r2SCAN meta-GGA predicts that tetragonal Mo5Si3 in I4/mcm has a compression modulus of 256 GPa. Experimentally, Mo5Si3 (I4/mcm) has a bulk modulus of 242 GPa (single crystal, average of single-crystal elastic constants).
r2SCAN meta-GGA predicts that Au1 S2 Ta14 in No. 148 has a compression modulus of 214 GPa.